With HSEsol, we obtain for the (10$\bar{1}$0) hexagonal Cu$_2$CaGe surface (P6$_3$/mmc) (7.1 Å thin film) a work function of 3.3 eV.
Calculations on LaGa2 (P6/mmm) with r2SCAN yield a lattice constant a of 4.296 Å, a lattice constant c of 4.489 Å, a density of 6.442 g/cm³, a mean distance to the nearest neighbour of 2.769 Å and a mean distance from La to its 12 nearest neighbours of 3.345 Å. When LaGa2 (P6/mmm) is measured, a = 4.313, c = 4.415 Å (diffraction).
With PBEsol, we obtain for a Sn substitutional on Sc in orthorhombic InScN$_2$ (Pmc2$_1$) (1 of 8 replaced) a substitution energy of 4.0 eV.
With r2SCAN+SOC, we obtain for an In substitutional on Pt in L12 SnPt$_3$ (Pm$\bar{3}$m) (1 of 24 replaced) a density of states within about 0.4 eV of the Fermi level of 0.348 states/eV per atom.
With r2SCAN, we obtain for the (11-20) surface of MnPdS2 (R-3m) (4.7 Å film) a mean distance to the nearest neighbour of 2.285 Å, a distance between the film's outermost nuclei of 3.411 Å and a shortest distance between two atoms of 2.214 Å.
With PBEsol, we obtain for rhombohedral InRuZr$_6$ (R$\bar{3}$) a density of states within about 0.4 eV of the Fermi level of 1.007 states/eV per atom.
With HSE06, we obtain for a Fe substitutional on Ga (next to 6 Ga and 6 Ti) in trigonal Ga$_2$TaTi$_3$N$_2$ (P3m1) (1 of 8 replaced) a substitution energy of 1.0 eV.
Calculations on the neutral La vacancy in tetragonal Al$_4$GaAu$_3$La$_2$ (P$\bar{4}$m2) (supercell size: 30 atoms) with HSE06 yield a density of states within about 0.4 eV of the Fermi level of 0.374 states/eV per atom.
With Stillinger-Weber (force field), we obtain for monoclinic ZnCd$_2$S$_2$Te (Cm) a lowest optical phonon at the zone centre (negative if imaginary) of 84.40 cm⁻¹.
With HSE06, we obtain for the (10-11) surface of CoAs2O6 (P-31m) (6.1 Å film) (remark: not the ground state) a calculated band gap of 3.8 eV.
Calculations on the (110) tetragonal YLa$_2$Mg surface (P4mm) (5.2 Å thin film) with MS-B86bl (remark: doubtful: it includes the strain energy of another functional's geometry) yield a surface energy of 0.8 J/m2.
With rev-vdW-DF2, we obtain for triclinic PtSnTe$_3$S (P1) an energy of mixing from SnPtTe4 and SnPtS4 in the C2/m structure of 28.20 meV/atom.
Calculations on a free-standing 2D crystal of monoclinic PtSnO$_4$ (C2/m) (3 layers thick) with HSE06+D3 yield a mean electron mass of 0.63 m_e.
Calculations on a (10$\bar{1}$0) thin film of Ag$_5$Pt (t$_{film}$ ≈ 13 Å, surface ∥ parent {11-20}_hex, Hg replacing the outermost Ag) with HSE06 yield a density of states within about 0.2 eV of the Fermi level of 0.243 states/eV per atom.
Calculations on a Sc substitutional on Ba in monoclinic ZrHfSrBaO$_6$ (P2$_1$) (1 of 4 replaced) with PBEsol yield a lattice constant a of 5.833 Å, a lattice constant b of 5.797 Å, a lattice constant c of 8.194 Å and a change in volume per atom of -1.353 %.
Calculations on monoclinic Mg$_5$SrSe$_2$S$_4$ (C2) with SCAN+rVV10 (remark: doubtful: it includes the strain energy of another functional's geometry) yield an energy of formation of -1.7 eV/atom.
Calculations on orthorhombic Ni$_5$PtPd$_2$ (Cmmm) with EAM (force field) yield a shear modulus (Hill average) of 56.43 GPa, a Young's modulus (Hill average) of 153.2 GPa, a highest zone-centre vibration of the computed cell of 269.5 cm⁻¹, an energy of mixing from Pt3Ni5 and Pd3Ni5 in the Cmmm structure of 22.34 meV/atom, a Poisson's ratio (Hill average) of 0.358 and a longitudinal speed of sound in a polycrystal of 4.651 km/s.
With HSE06, we obtain for monoclinic AlPt$_5$ (C2/m) a density of states within about 0.2 eV of the Fermi level of 0.592 states/eV per atom.
With r2SCAN+D3(BJ), we obtain for a sheet of ZrTiSe2Te2 (P2/m) (1 layer) a density of states within about 0.2 eV of the Fermi level of 0.247 states/eV per atom.
With PBEsol, we obtain for N substituting for O in Ni3AuO (Pm-3m) (1 in 7) a substitution energy of 0.2 eV.
With BEEF-vdW, we obtain for a Pb substitutional on Sb in monoclinic TaZr$_5$Sb$_2$ (C2/c) (1 of 8 replaced) a density of states within about 0.4 eV of the Fermi level of 0.867 states/eV per atom.
With evGW0@r2SCAN, we obtain for the neutral Te vacancy (next to 4 Zn) in tetragonal Zn$_2$MgTe$_3$ (I$\bar{4}$m2) (supercell size: 30 atoms) a calculated widest gap near the Fermi level of 2.905 eV and a calculated gap between filled and empty levels of 2.905 eV.
Calculations on a Li substitutional on Cu in rhombohedral CuCoMo$_3$Nb$_3$ (R3) (1 of 4 replaced) with r2SCAN yield a density of states within about 0.4 eV of the Fermi level of 0.904 states/eV per atom, a spin polarisation near the Fermi level of 13.56 %, a net spin moment of the cell of 7.161 μB and a largest spin moment on one atom of 1.520 μB.
Calculations on monoclinic Na$_5$H$_4$F (C2/m) with HISS yield a calculated band gap of 5.6 eV.